When Ti5P3 [P63/mcm] is calculated with PBE, the ΔEf is -1.1 eV atom⁻¹.
When Li3TaS4 [P-43m] is calculated with HSE06, the ΔEf is -1.3 eV atom⁻¹.
When Be5O2N2 [P63/mmc] is calculated with PBE, the ΔEf is -1.7 eV atom⁻¹.
We ran r²SCAN+U on Mn3Nb6O11 [P-3m1] and found that its ΔEf is -2.5 eV atom⁻¹.
We ran r2SCAN on AgF2 [I41/a] and found that its ΔEf is -1.2 eV atom⁻¹. Measurements on AgF2 (Pbca) find a formation enthalpy of -86 kcal/mol (298 K).
We ran r2SCAN on NaMnHO [I212121] and found that its ΔEf is -1.1 eV atom⁻¹.
We ran r²SCAN+rVV10 on FeGa2O4 [Imma] and found that its ΔEf is -1.9 eV atom⁻¹.
We ran r²SCAN+U on K4V7SbO20 [Pc] and found that its ΔEf is -2.4 eV atom⁻¹.
We ran r2SCAN on HfTi2 [P6/mmm] and found that its ΔEf is 0.0 eV atom⁻¹.
We ran r²SCAN+rVV10 on B2SeS [P3m1] and found that its ΔEf is -0.3 eV atom⁻¹.
When Cu2HgSCl2 [C2/m] is calculated with r²SCAN+rVV10, the ΔEf is -0.5 eV atom⁻¹.
We ran r²SCAN+U on NiZrCl6 [Pnn2] and found that its ΔEf is -1.6 eV atom⁻¹.
We ran PBE on Ag2CrO4 [Fddd] and found that its ΔEf is -1.1 eV atom⁻¹. Experimentally, Ag2CrO4 (Pnma) has a formation enthalpy of -731.5 kJ/mol, or -1.083 eV/atom (298 K, Barin's thermochemical tables).
We ran r²SCAN+rVV10 on CuHgSbSe3 [Cmc21] and found that its ΔEf is -0.2 eV atom⁻¹.
When LaAgAu [Imm2] is calculated with r2SCAN, the ΔEf is -0.6 eV atom⁻¹.
When cubic perovskite SrTaO3 [Pm-3m] is calculated with PBEsol, the ΔEf is -3.0 eV atom⁻¹.
When RbNaMn2P2 [P4/nmm] is calculated with r2SCAN, the ΔEf is -0.7 eV atom⁻¹.
We ran r²SCAN+rVV10 on LiIrTe2 [P-3m1] and found that its ΔEf is -0.6 eV atom⁻¹.
We ran r²SCAN+rVV10 on BaFeO2(OH) [Ima2] and found that its ΔEf is -2.0 eV atom⁻¹.
We ran HSE06 on CaY2HfO6 [R3] and found that its ΔEf is -3.6 eV atom⁻¹.
We ran HSEsol on CdInAlTe4 [I-4] and found that its ΔEf is -0.5 eV atom⁻¹.
We ran r²SCAN+U on Sr2MnSiO6 [P21/m] and found that its ΔEf is -2.9 eV atom⁻¹.
We ran r2SCAN on SrCuSeF [P4/nmm] and found that its ΔEf is -2.3 eV atom⁻¹.
When GdGa4 [Imma] is calculated with r2SCAN, the ΔEf is -0.4 eV atom⁻¹.